[rigid-ion Morse (force field)] NiTiO3 [R32], -3% biaxial strain in the (0001) plane (remark: not the ground state): volume per atom = 9.8 Å³/atom; vs experiment: unstrained NiTiO3 (R-3): volume 10.11 Å³/atom (diffraction)
[PET-OMAD-S (machine-learned potential)] AlCo8NbTi2 [Fmmm], +2% equibiaxial strain in (001): volume per atom = 11.7 Å³/atom
[optPBE-vdW] Zn7Ba2Ge [P-4m2]: volume per atom = 23.0 Å³/atom
[PET-OMat-S (machine-learned potential)] FeCaBaN2 [C2/m]: volume per atom = 19.7 Å³/atom
[LDA] Al4GaInSb4P2 [Cm]: volume per atom = 26.0 Å³/atom
[PET-MAD-S 1.6 (machine-learned potential)] InAu6Ca2 [Fm-3m]: volume per atom = 22.7 Å³/atom
[MS-B86bl] NbLi2F6 [P312]: volume per atom = 12.2 Å³/atom; vs experiment: NbLi2F6 (P-31m): volume 10.95 Å³/atom (diffraction)
[r²SCAN] Zn2HfZrN4 [P2/m]: volume per atom = 11.2 Å³/atom
[PET-OMat-S (machine-learned potential)] NiIrGe2 [P21/c], -1.5% biaxial strain in the (001) plane: volume per atom = 14.5 Å³/atom
[PBEsol] AlBP2 [R3m]: volume per atom = 15.8 Å³/atom
[PBEsol] Zn4N [Pm-3m]: volume per atom = 13.8 Å³/atom
[LDA] ordered PbSe0.5Te0.5 [Cm]: volume per atom = 29.2 Å³/atom
[MACE-MPA-0 (machine-learned potential)] FeIr4 [R-3m]: volume per atom = 14.0 Å³/atom
[LDA] SbS2 [C2/m]: volume per atom = 23.6 Å³/atom
[MACE-MPA-0 (machine-learned potential)] Fe4TaHf [P-3m1]: volume per atom = 13.7 Å³/atom
[CHGNet 0.3.0 (machine-learned potential)] Zn3Cd3SeTe5 [P2/m], at 6 GPa: volume per atom = 23.4 Å³/atom